Computed values

compound	space group	case	observed	theory	remark	result
CaPt$_2$Ga$_2$	I4/mmm	(100)-oriented surface, 8.2 Å thick film	-	DFT-HSE06	-	density of states within about 0.2 eV of the Fermi energy 0.338 states/eV per atom
MgAl$_2$Se$_4$	I$\bar{4}$	neutral vacancy on the aluminum sublattice (site 1 of 2), 35-site supercell	-	DFT-HSE06	-	calculated largest energy gap near the Fermi level 1.262 eV; calculated occupied-unoccupied gap 0.933 eV; total spin moment m$_s$ of the cell 1 Bohr magnetons; maximum spin magnetic moment on a single atom 0.279 Bohr magnetons
Cd$_3$Hg$_3$S$_5$Te	P3m1	neutral interstitial cadmium, 36-atom supercell, referenced to the pure elements	-	r2SCAN+D3(BJ)-ATM+SOC	doubtful: it includes the strain energy of another functional's geometry	formation enthalpy 0.6 eV
SbSe	C2/m	2D sheet, 3 ML	-	r2SCAN+D3(BJ)	-	work function Φ 4.8 eV
V3Mo	Fm-3m	neutral V vacancy (next to 4 Mo and 4 V), 32-atom cell	-	mBEEF	-	density of states within about 0.4 eV of the Fermi energy 1.268 states/eV per atom
Cu3Si	P63/mmc	-	-	DFT-r2SCAN	-	density of states within about 0.2 eV of the Fermi energy 0.256 states/eV per atom
PdAl$_2$	Fm$\bar{3}$m	aluminum-site mercury, site fraction 1/32	-	PET-OMat-S (machine-learned potential)	-	ΔE$_{sub}$ 1.2 eV
LaAgSb$_2$	P4/nmm	(100)-oriented surface, 4.4 Å thick film	-	DFT-r2SCAN	-	specific surface energy 0.8 J/m2
SnGeSi$_4$	P$\bar{3}$m1	tin-site gallium, site fraction 1/6	-	DFT-HSE06	-	ΔE$_{sub}$ -0.4 eV
SbInO$_3$	R3c	-	-	HSE12s	-	calculated energy band gap 4.4 eV
Ru$_4$Pt	P6$_3$/mmc	-	-	DFT (LDA)	-	calculated energy band gap 0.0 eV
Sc$_3$Rh$_2$PdGa$_3$	P31m	neutral antisite rhodium on the gallium sublattice, 27-atom supercell, referenced to the pure elements	-	DFT-PBEsol	-	formation enthalpy 0.6 eV
Ni$_6$SnSe$_2$	Cm	tin-site bismuth, site fraction 1/4	-	DFT-r2SCAN	-	unit-cell edge length a 5.213 Å; length of lattice vector b 5.212 Å; unit-cell edge length c 9.630 Å; mean dopant-site bond length (CN = 12) 2.659 Å; ΔV$_{atom}$/V$_{atom}$ 1.003 %
ordered Sn$_{1.5}$Si$_{1.5}$N$_4$	C2	silicon-site gallium (site 2 of 2), site fraction 1/6	-	B3PW91	-	calculated occupied-unoccupied gap 0.000 eV; total spin moment m$_s$ of the cell 1 Bohr magnetons; maximum spin magnetic moment on a single atom 0.148 Bohr magnetons
Cs$_4$Pb$_3$GeSb$_4$	Cm	-	-	DFT-r2SCAN	-	hole effective mass (harmonic mean over directions) 0.293 m0; formation energy referenced to the P63mc phases of CsGeSb and CsPbSb 13.89 meV per atom
CsRbLiCdF$_6$	F$\bar{4}$3m	-	-	WC	doubtful: it includes the strain energy of another functional's geometry	formation energy referenced to the Fm$\bar{3}$m phases of Rb$_2$LiCdF$_6$ and Cs$_2$LiCdF$_6$ 3.149 meV per atom
Zr4PtAg	P4/mmm	(101) surface, 9.5 Å film	-	PET-MAD-S 1.6 (machine-learned potential)	-	specific surface energy 2.0 J/m2
Au$_2$AgIn$_2$Sn	P$\bar{4}$m2	neutral antisite indium on the silver sublattice, 24-atom supercell, referenced to the pure elements	-	optB88-vdW	doubtful: it includes the strain energy of another functional's geometry	formation enthalpy -0.6 eV
TaMo15	Pm-3m	neutral H interstitial, 32-atom cell	-	DFT-HSE06	-	density of states within about 0.4 eV of the Fermi energy 0.424 states/eV per atom
WAlO$_4$	Cmmm	-	-	r2SCAN+SOC	-	density of states within about 0.4 eV of the Fermi energy 0.172 states/eV per atom
HfSn$_2$Pt$_2$S$_{10}$	P3m1	tin-site antimony (site 1 of 2), site fraction 1/6	-	DFT-HSE06	doubtful: it includes the strain energy of another functional's geometry	ΔE$_{sub}$ 1.3 eV
CuAl2-type iron distannide	-	-	ordered moment 1.7 μB (for Fe, 5 K, magnetic structure in MAGNDATA)	PBEsol+SOC	not the ground state	density of states within about 0.4 eV of the Fermi energy 0.668 states/eV per atom; maximum spin magnetic moment on a single atom 1.820 Bohr magnetons; magnitude of the largest atomic orbital magnetic moment 0.056 Bohr magnetons
SrCo$_2$Ga$_5$	Immm	neutral vacancy on the gallium sublattice (8-fold site), 32-atom supercell, referenced to the pure elements	-	DFT-r2SCAN	-	formation enthalpy 2.1 eV
Pb$_2$CdSe$_2$Te	Immm	neutral antisite tellurium on the selenium sublattice, 30-site supercell	-	DFT-PBEsol	-	density of states within about 0.4 eV of the Fermi energy 0.143 states/eV per atom